DFT results

Task: estimate the HSE06 result for Bi2SnTe4 (R-3m, No. 166) (remark: without spin-orbit coupling).
Answer: computed VBM–CBM gap 0.80 eV

Q: What does r²SCANh give for Zn8Ga15RuO32 (R-3m)?
A: The computed VBM–CBM gap is 2.09 eV.

Task: estimate the r2SCAN result for Co7Pt (P-6m2, No. 187).
Answer: computed VBM–CBM gap 0.00 eV

Q: What does HSE06 give for CdCsSe3Y (Cmcm, No. 63)?
A: The computed VBM–CBM gap is 3.10 eV.
Experimentally, it has an optical gap of 2.54 eV (for light along the 11.1 Å axis, at an unstated temperature, by optical absorption, on a single crystal).